Computed values

Compound, Symmetry, System, Functional, Remark, Result, measured
LiCaBr3, Pm-3m, -, r2SCAN, -, electron band mass 0.49 m_e, -
ordered Sn₀.₂Si₀.₈C, No. 160, "+3.6% biaxial strain parallel to (112̄0), zero out-of-plane strain", PBEsol, -, directional harmonic mean hole mass ⟨1/m_h*⟩⁻¹ 0.565 m_e; energy difference ΔE with respect to the unstrained lattice 43.92 meV/atom; mean in-plane stress (negative in compression) 15.99 GPa, -
CuPt-ordered In₀.₅Ga₀.₅Sb, -, -, LDA, -, unit-cell edge length a 4.426 Å; lattice constant c 21.75 Å; theoretical density 5.780 g/cm^3; mean nearest-neighbor separation 2.670 Å, -
ordered Cd₀.₅Hg₀.₅I₂, -, freestanding sheet, PBE, -, mean nearest-neighbor separation 3.042 Å; thickness between the outermost atoms 3.466 Å; unit-cell edge length a 4.344 Å; b lattice parameter 7.562 Å; average I-site bond length (3 nearest neighbors) 3.053 Å, -
Cu₂MgO₄Si, No. 164, -, r2SCAN, doubtful: it includes the strain energy of another functional's geometry, E_f -1.4 eV/atom, -
CdHgSTe, No. 3, "+3% biaxial strain parallel to (100), zero out-of-plane strain", PBE, -, directional harmonic mean hole mass ⟨1/m_h*⟩⁻¹ 0.889 m_e; mean in-plane stress (negative in compression) 1.803 GPa, -
C₂HfSi, No. 186, -, PBEsol, without LO-TO splitting, highest phonon wavenumber at q = 0 (without LO–TO splitting) 815 cm-1, -
La2V2O9, C2/m, at 10 GPa, PBEsol, doubtful: the gap is so narrow that the bands may be crossed or inverted, calculated energy gap 0.0 eV, -
Ni2PClBr2, -, "sheet, +3% uniaxial strain in its plane, at right angles to a shortest lattice vector, other dimensions held", PBEsol, -, "mean density of states in a window of roughly ±0.2 eV centred on E_F 0.415 states/eV per atom; spin polarization near the Fermi level 7.13 %; max. atomic spin moment m_s 0.755 μB; in-plane uniaxial stress (+ tensile, − compressive) 1.540 N/m", -
CdInO₄Sc, No. 160, -, PBEsol, -, E_f -2.1 eV/atom, -
Bi₂InSbTe₆, -, freestanding sheet, PBE, doubtful, CBM depth below vacuum 4.7 eV, -
AgIr, No. 65, using the IrCu cell parameters, PBEsol, -, calculated energy gap 0.0 eV, -
HfO₆Sn₂, No. 164, -, optB86b-vdW, -, calculated lowest direct band-gap energy E_dir 2.130 eV, -
BiLi₂O₆Sb, No. 83, at 6 GPa, optB88-vdW, -, calculated energy gap 0.0 eV, -
LiO₆SbZr₂, No. 12, -, PBE, -, calculated lowest direct band-gap energy E_dir 2.402 eV, -
AgTi, No. 129, -, PBEsol, -, theoretical density 7.891 g/cm^3; mean nearest-neighbor separation 2.750 Å; unit-cell edge length a 3.227 Å; lattice constant c 6.293 Å; average Ag-site bond length (9 nearest neighbors) 2.814 Å, a = 2.903 Å
Co₂MoTa, No. 65, -, PBEsol, -, frequency of the lowest Γ-point optical mode (negative values denote imaginary frequencies) 65.09 cm-1, -
Ge₆Si₅Sn, No. 5, -, PET-OMAD-S (machine-learned potential), without LO-TO splitting, highest phonon wavenumber at q = 0 (without LO–TO splitting) 393 cm-1, -
MoO₄Rb₂, No. 12, uniaxial strain ∥ [100]: +0.75%, PBEsol, -, directional harmonic mean hole mass ⟨1/m_h*⟩⁻¹ 3.657 m_e; energy difference ΔE with respect to the unstrained lattice 0.078 meV/atom; axial stress under uniaxial loading (tensile positive) 0.298 GPa, -
CMgNi₃, No. 221, (001) in-plane biaxial strain of -1.6%, PBE, -, mean density of states in a window of roughly ±0.2 eV centred on E_F 0.850 states/eV per atom, -
Sr2RhO2S2, I4/mmm, -, MACE-MPA-0 (machine-learned potential), -, bulk modulus 63 GPa, -
BaFe₂O₆Ti, No. 146, "uniaxial ε_[0001] = +2%, ε_⊥ = 0", PBEsol, doubtful, electron band mass 5.06 m_e, -
NiAs-type CrTe, P63/mmc, +1% uniaxial strain along [11-20], WC, -, mean density of states in a window of roughly ±0.2 eV centred on E_F 0.491 states/eV per atom; mean Fermi velocity ⟨v_F⟩ 3.791 10⁵ m/s; spin polarization near the Fermi level 58.47 %; max. atomic spin moment m_s 3.740 μB, "unstrained CrTe (NiAs type, P63/mmc): ordered moment = 2.45 μB (for Cr)"
LiHf5, P-62m, -, LDA (VWN), -, calculated energy gap 0.0 eV, -
YScSi2O7, C2, -, PET-MAD-S 1.6+D3(BJ) (machine-learned potential), -, volume 12 Å^3/atom, -
I₆K₃La, No. 225, -, PBEsol, doubtful, directional harmonic mean hole mass ⟨1/m_h*⟩⁻¹ 1.328 m_e, -
BiIn, No. 216, -, LDA, -, polycrystalline shear modulus in the Voigt-Reuss-Hill approximation 15.79 GPa; Young's modulus (Voigt–Reuss–Hill average) 41.86 GPa; ΔE (vs. P4/nmm phase) 39.85 meV/atom; ν_H 0.326; polycrystalline longitudinal sound velocity 2.907 km s⁻¹; shear sound speed (polycrystalline) 1.478 km s⁻¹, -
Cd5Pb3Te8, Cm, -, PBE+D3, -, electron band mass 0.21 m_e, -
Cd₃MnO₄, No. 221, -, r2SCAN, not the ground state, DOS at the Fermi level 0.068 states/eV per atom; spin polarization near the Fermi level 87.93 %; max. atomic spin moment m_s 4.574 μB, -
rock-salt InN, No. 225, -, WC, -, volume 13 Å^3/atom, InN (P63mc): volume = 15.39 Å³/atom (diffraction)
La₂O₄Pt, No. 139, -, PBEsol, -, volume 15 Å^3/atom, -
Ag₂CuSn, No. 25, uniaxial strain ∥ [001]: -0.5%, LDA, -, mean density of states in a window of roughly ±0.2 eV centred on E_F 0.254 states/eV per atom, -